r²SCAN predicts that monoclinic Zr2HfMoC4 (P2/m) has a cell length a of 5.621 Å, a b lattice parameter of 3.245 Å, a unit-cell edge length c of 5.621 Å, a density ρ of 8.659 g/cm^3, an average nearest-neighbor distance of 2.268 Å and an average bond length from Hf to its 6 closest atoms of 2.283 Å.
DFT-LDA gives V_Se (q = 0) (next to 2 Cd and 2 Zn) in orthorhombic Cd3ZnSe2Te2 (Amm2) (supercell size: 32 atoms, reference: pure elements) (remark: doubtful: it includes the strain energy of another functional's geometry) a formation enthalpy of 3.08 eV.
HSE06+D3 gives a sheet of AlSCl (P3m1) (2 layers) an average nearest-neighbor distance of 2.144 Å, a thickness t measured between outermost atomic centres of 9.513 Å and a mean layer spacing of 6.473 Å.
GGA-PBEsol gives a (110) surface slab of Zr4NbPd3 (slab thickness of about 7 Å) a cell length a of 4.813 Å, a b lattice parameter of 12.69 Å, an average nearest-neighbor distance of 2.783 Å and a thickness t measured between outermost atomic centres of 4.837 Å.
r²SCAN predicts that Ni_Li (site 1 of 2) in rhombohedral lithium hexafluoroplumbate(IV) (R3) (1 in every 8 substituted) has a cell length a of 5.316 Å, a unit-cell edge length c of 13.82 Å, an average nearest-neighbor distance at the 6-coordinate dopant site of 1.991 Å and a relative change in mean atomic volume of 1.532 %.
r²SCAN predicts that Al_Sb (q = 0) (site 2 of 3) in orthorhombic Ga6AlAsSb6 (Imm2) (supercell size: 28 atoms) has a mean radial displacement of the defect's first coordination shell (positive outward) of -0.112 Å and a largest atomic shift in the host crystal of 0.161 Å.
WC gives a (100)-oriented surface of tetragonal RuRh3 (I4/mmm) (3.8 Å thick film) (remark: doubtful: it includes the strain energy of another functional's geometry) a surface formation energy of 2.83 J/m2.
r2SCAN+SOC predicts that a (100)-oriented surface of tetragonal CaAu2GaAl (I-4m2) (4.1 Å thick film) has a density of states within about 0.2 eV of the Fermi energy of 0.904 states/eV per atom.
r²SCAN gives a neutral Se-on-S antisite in LiSeAsS (Pm) (48-atom cell) a largest atomic shift in the host crystal of 0.092 Å.
r²SCAN gives Ga_Si (site 2 of 5) in monoclinic Sn2Si5C6Ge (Cm) (dopant: Ga, 20%) a cell length a of 11.19 Å, a b lattice parameter of 3.232 Å, a unit-cell edge length c of 10.18 Å, an average nearest-neighbor distance at the 3-coordinate dopant site of 2.006 Å and a relative change in mean atomic volume of 2.143 %.
N12 predicts that a (111)-oriented surface of cubic Ni6In2N (Fm-3m) (4.3 Å thick film) has a density of states within about 0.2 eV of the Fermi energy of 0.922 states/eV per atom.
PET-OMat-S (machine-learned potential) gives cubic K2MnH6 (Fm-3m) a bulk modulus K of 15 GPa.
SG4 gives the (110) surface of Hf3TiPd2 (P4mm) (9.1 Å film) a workfunction of 3.83 eV.
HSE predicts that a (100)-oriented surface of monoclinic Pt7Sn3 (C2/m) (7.6 Å thick film) has a density of states within about 0.2 eV of the Fermi energy of 0.348 states/eV per atom.
SevenNet-l3i5 (machine-learned potential) gives monoclinic LaCu2F6 (C2/m) a shear modulus (VRH average) of 13.56 GPa, an isotropic Young's modulus in the Voigt–Reuss–Hill (VRH) scheme of 37.12 GPa, a Poisson's ratio (Voigt–Reuss–Hill average) of 0.368, a longitudinal acoustic velocity (polycrystalline average) of 3.762 km/s, a polycrystalline shear wave velocity of 1.716 km/s and a θ_D from the mean sound velocity of 232.4 K.
GGA-PBEsol predicts that tetragonal SrCd2Ge2 (I4/mmm) has an average volume per atom of 23.2 Å³/atom. As measured, SrCd2Ge2 (I4/mmm) has a volume of 24.18 Å³/atom (diffraction).
BEEF-vdW predicts that a (110) surface slab of Ca2Pd2In3 (roughly 8 angstroms thick, using the ordered phase's crystallographic axes, outermost calcium atoms replaced by strontium) has a workfunction of 2.98 eV.
MS-PBEl predicts that the (010) surface of Pd3Ag4 (Immm) (9.9 Å film) has a workfunction of 4.56 eV.
optB88-vdW gives Ta3V2C5 (R-3m) a density of states within about 0.4 eV of the Fermi energy of 0.447 states/eV per atom.
HSE06+D3(BJ) predicts that Se_I (site 2 of 3) in hexagonal Ta3TeI7 (P63mc) (1 in every 28 substituted) (remark: doubtful: it includes the strain energy of another functional's geometry) has a ΔE_sub of 0.20 eV.
DFT-LDA gives a (10-10)-oriented surface of rhombohedral WPt5 (R32) (8.3 Å thick film) a workfunction of 5.13 eV.
HSE predicts that a (110)-oriented surface of cubic Rb2AcOsO6 (Fm-3m) (9.2 Å thick film) has a theoretical E_g of 0.00 eV.
PET-OMat-S (machine-learned potential) predicts that a (10-10)-oriented surface of rhombohedral CoCuSn6 (R-3) (8.8 Å thick film) has a surface formation energy of 0.51 J/m2.
HSEsol gives Ti3SnC (Cmcm) a density of states within about 0.4 eV of the Fermi energy of 0.474 states/eV per atom.